First-principles data

* MgTe in P42/mnm, no. 136, at a pressure of 0.5 GPa: HSE06 calculated bandgap 3.33 eV [expt.: MgTe (F-43m) at ambient pressure: band gap = 3.6 eV]
* Pt3Mg in Pm-3m, no. 221: LDA (VWN)+SOC calculated bandgap 0.00 eV
* Ni2Sn in Pmmn: LDA calculated bandgap 0.00 eV
* Sc3GeTe2 in P-3m1, no. 164: HSE06 calculated bandgap 0.00 eV